DFT results

Crystal; Space group; Case; Method; Remark; Atomic volume [A^3/atom]; observed
tetragonal TiPdPtAu; I-4m2; -; EAM (force field); -; 16; -
B6Ge; R-3m; -; hybrid DFT (HSE06); -; 9; -
BeZnGe2As4; I-4; -; hybrid DFT (HSE06); -; 21; -
rhombohedral WSSe; R3m; pressure: 4 GPa; GFN1-xTB (tight binding); -; 17; -
hexagonal ZnTe; P63mc; -; Stillinger-Weber (force field); -; 28; ZnTe (F-43m): volume = 28.08 Å³/atom (diffraction)
Zn2ScPd2; C2/m; -; BEEF-vdW; -; 17; -
tetragonal TiIn; P4/mmm; -; hybrid DFT (HSE06); -; 19; -
rhombohedral Cu5Si; R32; -; DFT (PBEsol); -; 11; -
hexagonal Pd2AgZn6; P-62m; -; MACE-MPA-0 (machine-learned potential); -; 15; -
hexagonal Ta2Ru3VN6; P-6m2; -; DFT (r2SCAN); -; 10; -
CrGa2S4; P-3m1; -; rVV10; -; 21; -
tetragonal NaLiAg2HfS4; P-42m; -; AM05; -; 24; -
tetragonal Cu2CdGeSe4; -; +0.8% uniaxial strain parallel to [100]; AM05; -; 24; -
hexagonal Na2K; P63/mmc; -; DFT-LDA; -; 42; volume = 49.76 Å³/atom (diffraction)
cubic Ca4Fe; Pm-3m; -; DFT (PBEsol); -; 34; -
rhombohedral Ga3BP4; R3m; -; DFT (PBEsol); -; 18; -
monoclinic Y4Sn3Ge; Cm; -; DFT (PBEsol); -; 25; -
rhombohedral W2Si3C5; R3m; -; HSE12; -; 11; -
RbLaS2; R3m; -; PET-MAD-S 1.6 (machine-learned potential); -; 31; RbLaS2 (R-3m): volume = 30.54 Å³/atom (293 K, diffraction)
GaAsS4; I-4; -; vdW-DF3-opt2; doubtful: it relaxed to a cell whose proportions differ from the given one's by over 8%; 23; -
stannite Cu2CdSnTe4; -; +2.25% uniaxial strain parallel to [100]; DFT (PBEsol); -; 30; -
KBiSe2; R3m; at 3 GPa; MACE-MPA-0 (machine-learned potential); -; 29; KBiSe2 (R-3m) at ambient pressure: volume = 30.22 Å³/atom (298 K, diffraction)
trigonal Li2Nb2Se3S; P3m1; -; DFT (r2SCAN); -; 18; -
orthorhombic WNbTe4; Amm2; -; rVV10; -; 27; -
α-Li2O; -; +1% uniaxial strain parallel to [001]; DFT (r2SCAN); -; 8; unstrained Li2O (Fm-3m): volume = 8.26 Å³/atom (diffraction)
CuAu-ordered CuInS2; P-4m2; biaxial ε∥ = +3%, (110) plane; revTPSS; -; 22; unstrained CuInS2 (I-42d): volume = 21.20 Å³/atom (diffraction)
Fr2Ga2Sb2O; C2/m; -; TM; -; 31; -
omega-Nb; -; -; DFT-LDA; -; 17; Nb (Im-3m): volume = 18.56 Å³/atom (diffraction)
D03 Fe3Ga; -; -; MACE-MPA-0 (machine-learned potential); -; 12; Fe3Ga (Pm-3m): volume = 12.45 Å³/atom (diffraction)
CsScSe2; R-3m; -; DFT (r2SCAN); -; 29; -
cubic MnCu4In; F-43m; +3% uniaxial strain parallel to [110]; hybrid DFT (HSE06); -; 15; -
tetragonal Al2SiS; I-42d; -1% uniaxial strain parallel to [100]; DFT (PBEsol); -; 22; -